Simulation summary

Compound, Space group, Functional, Remark, Formation energy [eV per atom], experimental value
cubic barium calcium tin oxide (Ba7CaSn8O24), No. 221, GGA-PBE, -, -2.14, -
Co3N, P6322, GGA-PBE, doubtful, 0.11, -
orthorhombic titanium molybdenum tantalum telluride (TiMo2TaTe8), No. 25, rev-vdW-DF2, -, -0.34, -
rhombohedral indium telluride (In4Te3), No. 166, r²SCAN, doubtful: it includes the strain energy of another functional's geometry, -0.35, "In4Te3 (Pnnm): formation enthalpy = -235.5 kJ/mol (powder, 298.15 K, bomb calorimetry of the reaction with Te to InTe)"
CaTi2S4, P2/m, PET-OMat-S (machine-learned potential), -, -1.58, -
MnNiF4, Cmmm, LAK, not the ground state; doubtful: it includes the strain energy of another functional's geometry, -2.84, -
GdCo3Ge2, P-62m, PBE+U, -, -0.41, -
3R-MoS2, -, PBE+D3(BJ), -, -1.02, "MoS2 (molybdenite, C7, P63/mmc): formation enthalpy = -276.1 kJ/mol, or -0.9539 eV/atom (298.15 K)"
hexagonal ordered MgS0.5Te0.5, No. 187, GGA-PBE, -, -1.02, -
orthorhombic AlGa2PAs2, No. 44, GGA-PBE, -, -0.42, -
monoclinic cobalt chloride (CoCl2), No. 12, SevenNet-0 (machine-learned potential), not the ground state; doubtful: it includes the strain energy of another functional's geometry, -0.60, CoCl2 (R-3m): formation enthalpy = -75.8 kcal/mol (298 K)
VPtS4, P2/m, SevenNet-l3i5 (machine-learned potential), doubtful: it includes the strain energy of another functional's geometry, -0.50, -
orthorhombic lead zirconium oxide (PbZrO3), No. 62, WC, doubtful: it includes the strain energy of another functional's geometry, -2.52, -
hexagonal scandium nickel telluride (Sc6NiTe2), No. 189, GGA-PBE, doubtful: it includes the strain energy of another functional's geometry, -0.69, -
rhombohedral BAl3AsSb3, No. 160, SevenNet-l3i5 (machine-learned potential), -, -0.01, -
trigonal potassium praseodymium hydride (KPrH2), No. 164, MACE-MPA-0 (machine-learned potential), -, -0.20, -
tetragonal sodium iron niobium oxide (NaFeNb2O6), No. 123, GGA-PBE, -, -2.04, -
monoclinic scandium gallium oxide (ScGaO3), No. 12, GGA-PBEsol, doubtful, -2.78, -
SnGe, P63mc, AM05, -, 0.04, -
Y3Sc2In3N8, Cm, r²SCAN, -, -1.26, -
trigonal Mg3HgS3Se, No. 156, PET-OMat-S (machine-learned potential), -, -1.05, -
SnSb2Te4, I-4m2, GGA-PBEsol, -, -0.07, "SnSb2Te4 (R-3m): formation enthalpy = -143.6 kJ/mol (powder, 298 K, EMF of concentration cells)"
orthorhombic BeCd3S2Se2, No. 35, GGA-PBEsol, -, -0.65, -
tetragonal SbO2, No. 141, WC, doubtful: it includes the strain energy of another functional's geometry, -1.20, Sb2O4 (phase not stated): formation enthalpy = -907.5 kJ/mol (298 K)